First-principles data

Measurements on Ge (diamond structure, Fd-3m) find a bulk modulus of 77 GPa (single crystal). According to DFT (LDA), Ge in P42/mnm has a bulk modulus B of 61 GPa.

At the DFT-PBEsol level, Ti2VW in Fm-3m (remark: without LO-TO splitting) shows a highest Γ-point phonon frequency of 252 cm⁻¹.

According to DFT (r2SCAN), MnIrCoPb in F-43m (under 12 GPa pressure) has a net spin moment of 1.30 μB per atom.

At the hybrid DFT (HSE06) level, In2Al2NP3 in Amm2 (under biaxial strain of -1.5% in the (001) plane) shows a volume per atom of 19.7 A^3/atom.

According to optB86b-vdW, BePb3S2Te2 in R3m has an electron band mass of 0.62 m_e.

At the r2SCAN+D3(BJ) level, CaBiAlO4 in C2/m shows a ⟨ε_∞⟩ of 3.465 and a n_∞ (orientational average) of 1.861.

As measured, unstrained Co2C (Pnnm) has a volume of 9.38 Å³/atom (diffraction). According to MS-B86bl, Co2C in Pnnm (under biaxial strain of -0.75% in the (001) plane) has a volume per atom of 8.8 A^3/atom.

At the DFT-PBEsol level, Au2B2STe2Se in C2 (remark: without LO-TO splitting) shows a highest Γ-point phonon frequency of 605 cm⁻¹.

According to hybrid DFT (HSE06), Sr4GeTeI2 in P2/m (uniaxially strained by +3% along [100], zero transverse strain) has a theoretical energy gap of 0.75 eV.

According to hybrid DFT (HSE06), Ta2WCO2 in Amm2 has a theoretical energy gap of 0.00 eV.

According to PBE0, YCrF6 in R-3 has a max. atomic spin moment m_s of 2.577 Bohr magnetons.

Measurements on Ta2O5 (Amm2) find a band gap of 4.0 eV (powder, diffuse reflectance). According to hybrid DFT (HSE06), Ta2O5 in Cmmm has a theoretical E_g (direct) of 4.288 eV.

At the DFT-PBEsol level, ScHfNO2 in I212121 shows an electron band mass of 0.60 m_e.

According to HISS, ZrTiN in Cmmm has a theoretical energy gap of 0.00 eV.

At the DFT (r2SCAN) level, Ca2ScTaO6 in P4/mmm shows an E_form of -3.34 eV atom⁻¹.

At the DFT-PBEsol level, V2Si in I4/mcm (remark: without LO-TO splitting) shows a highest Γ-point phonon frequency of 526 cm⁻¹.